Task: estimate the PBE result for MgCuOS in Pmmm.
Answer: volume 14.9 Å³ per atom

Task: estimate the PBE result for fcc tantalum metal.
Answer: volume 18.8 Å³ per atom
In the lab, Ta (P-421m) shows a volume of 18.44 Å³/atom (295 K, diffraction).

Q: What does PET-OMat-S (machine-learned potential) give for Hf2W2N5 in C2/m (+1.5% biaxial strain in the (001) plane)?
A: The volume is 11.7 Å³ per atom.

Q: What does MACE-MPA-0 (machine-learned potential) give for AgLiTaNbO6 in R3 (+1% uniaxial strain along [0001])?
A: The volume is 12.1 Å³ per atom.

Task: estimate the MACE-MPA-0 (machine-learned potential) result for AlN (aluminum nitride) in F-43m (uniaxial strain ε = +0.8% along [111]).
Answer: volume 10.8 Å³ per atom
When unstrained AlN (P63mc) is measured, the volume is 10.43 Å³/atom (diffraction).

Task: estimate the PET-OMAD-S (machine-learned potential) result for SnMgSeTe in R3m.
Answer: volume 26.0 Å³ per atom

Q: What does r²SCAN+rVV10 give for titania-II?
A: The volume is 10.2 Å³ per atom.
Experiment gives TiO2 (P42/mnm) a volume of 10.41 Å³/atom (diffraction).

Task: estimate the PBEsol result for Pb6S3Se2Te in P2/m (-2% uniaxial strain along [100]).
Answer: volume 27.7 Å³ per atom

Task: estimate the PET-OMat-S (machine-learned potential) result for Nb2WCrN4 in Pmm2.
Answer: volume 10.2 Å³ per atom

Q: What does PET-OMat-S (machine-learned potential) give for TiMnGa2 in Cmmm?
A: The volume is 14.9 Å³ per atom.

Q: What does PBEsol give for In3GaAsSb3 in Amm2?
A: The volume is 31.5 Å³ per atom.

Q: What does r2SCAN give for Zn2SnSiO6 in R3?
A: The volume is 9.8 Å³ per atom.